Simulation summary

Within optB86b-vdW, BiCl3 (Cmcm) is found to have a calculated E$_{g}$ of 2.71 eV.

TaFe$_{2}$ (#227) was studied in DFT-r2SCAN, where its calculated E$_{g}$ equals 0.00 eV. When TaFe2 (P63/mmc) is measured, the band gap is 0 eV (metallic, no gap).

CsPb$_{2}$S$_{2}$F (#8) was studied in DFT-HSE06, where its calculated E$_{g}$ equals 1.93 eV.

Within DFT-HSE06, CsZnAs (#64) is found to have a calculated E$_{g}$ of 1.49 eV.